{"compound": "antiperovskite Cr₃GaN", "method": "LDA", "average DOS within approximately ±0.2 eV of the Fermi level [states/eV per atom]": 1.004}
{"compound": "body-centered tetragonal indium metal", "method": "PBEsol", "average DOS within approximately ±0.4 eV of the Fermi level [states/eV per atom]": 0.465, "maximum zone-centre phonon frequency ω_max of the modelled cell [cm-1]": 97.30}
{"compound": "Cu₂SnGeO₆", "space_group": "R3, #146", "method": "PBEsol", "softest optical mode frequency at q = 0 (negative if unstable) [cm-1]": 127.2}
{"compound": "stranskiite (CuZn₂As₂O₈)", "system": "+2.25% (010) biaxial strain", "method": "PBE+U", "net spin moment [Bohr magnetons per atom]": 0.08}
{"compound": "Ba₃IrMn₂O₉", "space_group": "R3m, #160", "system": "-1.5% (0001) biaxial strain", "method": "MACE-MPA-0 (machine-learned potential)", "volume per atom [Å³ per atom]": 14.0}
{"compound": "Pb₃HfZr₂O₉", "space_group": "Cmmm, #65", "method": "PBE", "computed direct band gap [eV]": 2.426}
{"compound": "moncheite (platinum ditelluride)", "method": "PBE+D3(BJ)", "volume per atom [Å³ per atom]": 24.2, "experiment": "volume 24.43 Å³/atom (diffraction)"}
{"compound": "TlBiSe2", "space_group": "R-3m", "method": "PBE", "ρ_calc [g/cm3]": 7.703, "avg. NN distance rNN [Å]": 3.068, "a [Å]": 4.316, "c [Å]": 22.91, "average Tl-site bond length (6 nearest neighbors) [Å]": 3.301, "experiment": "a = 4.24, c = 22.33 Å (rhombohedral)"}